## Sr2ZrTiO6 (P4mm)
DFT-r2SCAN results
average volume per atom: 13.2 Å³/atom

## SnSi2Ge (R3m)
PET-OMat-S (machine-learned potential) results
average volume per atom: 24.9 Å³/atom

## zinc-blende GaAs (F-43m)
vdW-DF-cx results
average volume per atom: 23.5 Å³/atom
experimental value: volume = 22.59 Å³/atom (diffraction)

## barium tellurite (BaTeO3) (No. 11)
DFT-PBEsol results
average volume per atom: 18.1 Å³/atom
experimental value: volume = 18.76 Å³/atom (diffraction)

## rock-salt RbF (Fm-3m)
DFT-PBEsol results
average volume per atom: 21.9 Å³/atom
experimental value: volume = 22.43 Å³/atom (diffraction)

## Ge3C (No. 156)
DFT-PBEsol results
average volume per atom: 17.2 Å³/atom

## Li3Bi (Immm)
DFT-PBE results
average volume per atom: 19.5 Å³/atom

## ordered Cd0.2Zn0.8Te (No. 160)
PET-OMAD-S (machine-learned potential) results
average volume per atom: 29.2 Å³/atom

## body-centered cubic thallium
DFT-PBEsol results
average volume per atom: 28.7 Å³/atom
experimental value: volume = 29.25 Å³/atom (diffraction)

## Si7Ge (P-43m)
Tersoff (force field) results
average volume per atom: 20.3 Å³/atom

## Al5GaAs6 (No. 25)
GFN1-xTB (tight binding) results
average volume per atom: 22.1 Å³/atom

## CSi3 (No. 148)
PET-OMAD-S (machine-learned potential) results
remark: doubtful: the cells may differ in a second way, such as a distortion that only some of them made, so their differences needn't come from the stated change
average volume per atom: 13.3 Å³/atom

## SnSSe (No. 8)
r2SCAN+D3(BJ) results
average volume per atom: 24.7 Å³/atom

## CuAu3Pd2SbSi3 (No. 6)
PET-OMat-S (machine-learned potential) results
average volume per atom: 17.4 Å³/atom

## WIn3Al3O12 (No. 146)
MACE-MPA-0+D3(BJ) (machine-learned potential) results
average volume per atom: 11.1 Å³/atom

## quartz-type germania
DFT-PBE results
average volume per atom: 14.4 Å³/atom
experimental value: volume = 13.54 Å³/atom (298 K, diffraction)

## MnFe (Pm-3m)
DFT-r2SCAN results
remark: doubtful
average volume per atom: 13.4 Å³/atom

## Mg2AsI (No. 160)
PET-OMAD-S (machine-learned potential) results
average volume per atom: 31.2 Å³/atom

## palladium diselenide (PdSe2) (No. 205)
DFT-PBE results
average volume per atom: 20.5 Å³/atom
experimental value: PdSe2 (Pbca): volume = 21.20 Å³/atom (diffraction)

## Ge2BiSbTe5 (No. 8)
PET-OMat-S (machine-learned potential) results
average volume per atom: 33.3 Å³/atom

## NbTaHf2N4 (No. 25)
DFT-PBEsol results
average volume per atom: 10.9 Å³/atom

## Sb4STe5 (P-1)
revPBE+D3(BJ) results
average volume per atom: 29.4 Å³/atom

## ullmannite (nickel antimony sulfide)
MACE-MPA-0 (machine-learned potential) results
average volume per atom: 17.6 Å³/atom
experimental value: volume = 17.41 Å³/atom (diffraction)

## CoFeCr2O6 (No. 146)
DFT-r2SCAN results
average volume per atom: 9.5 Å³/atom